We ran HSE06+SOC on electrons in Na2PdC2 in P-3m1 and found that its peak thermoelectric power factor per relaxation time at 300 K is 7.9 ×10¹⁰ W/(m K² s), its peak thermoelectric power factor per relaxation time at 600 K is 22 ×10¹⁰ W/(m K² s) and its peak thermoelectric power factor per relaxation time at 900 K is 39 ×10¹⁰ W/(m K² s).

When Fe2CuGe2 in Pmma is calculated with r2SCAN, the rms displacement u_rms of Fe along [100] at T = 298 K is 0.070 Å, the r.m.s. amplitude of vibration of iron parallel to the b axis at 298 K is 0.075 Å, the √⟨u_c²⟩ of Fe at 298 K is 0.066 Å, the rms displacement u_rms of Cu along [100] at T = 298 K is 0.077 Å, the r.m.s. amplitude of vibration of copper parallel to the b axis at 298 K is 0.078 Å and the √⟨u_c²⟩ of Cu at 298 K is 0.125 Å.

We ran r²SCAN+rVV10 and r²SCAN on gallium(II) telluride in R3m and found that its Raman shift of the strongest line is 103 cm^-1, its percentage of the total Raman spectral area in the strongest line is 93, its scattering efficiency per unit path length and solid angle of the strongest Raman peak is 10000 ×10⁻⁹ per cm per sr, its sum of the scattering efficiencies of all Raman lines is 11000 ×10⁻⁹ per cm per sr and its average electronic dielectric constant is 8.56. As measured, GaTe (C2/m) has an electronic permittivity of 6.2.

We ran HSE06+SOC on p-type carriers in Ruddlesden-Popper Ba2ZrO4 and found that its Seebeck coefficient S at T = 600 K and doping concentration 1e+18 cm⁻³ is 789 μV/K, its Seebeck coefficient S at T = 600 K and doping concentration 1e+19 cm⁻³ is 590 μV/K, its Seebeck coefficient S at T = 600 K and doping concentration 1e+20 cm⁻³ is 393 μV/K and its Seebeck coefficient S at T = 600 K and doping concentration 1e+21 cm⁻³ is 201 μV/K.

When arsenopyrite-type FeAsSe (evaluated at temperature T = 600 K) is calculated with r2SCAN, the cutoff frequency for 50% of the phonon heat transport is 98 cm^-1 and the cutoff frequency for 90% of the phonon heat transport is 196 cm^-1.

We ran r2SCAN on lutetium nickel borocarbide in I4/mmm and found that its resistivity ρ at 300 K is 41.0 uOhm cm. Experiment gives LuNi2B2C (I4/mmm) a resistivity of 47 μΩ cm (single crystal, 300 K).

When titanite-type CaGe2O5 in C2/c is calculated with r2SCAN, the position of the strongest infrared absorption band is 313 cm^-1, the maximum IR mode intensity is 795 km/mol, the IR intensity summed over all modes is 5630 km/mol and the max. polar LO freq. is 852 cm^-1.

When YNb3S6 in P63/mcm is calculated with r²SCAN+SOC (remark: The undoped crystal's own electrons and holes change the coefficient by 10 μV/K or more up to 10¹⁸ per cm³ at 600 K and up to 10¹⁹ at 900 K, and the second set's often at heavier doping and lower temperature too. Those values hang on the gap, and on giving electrons and holes the same relaxation time. r2SCAN usually makes a gap too narrow. HSE06 gives these bands a gap of 0.85 eV), the ni(300 K) is 7.3e+14 cm^-3, the ni(600 K) is 3.3e+17 cm^-3 and the ni(900 K) is 3.7e+18 cm^-3.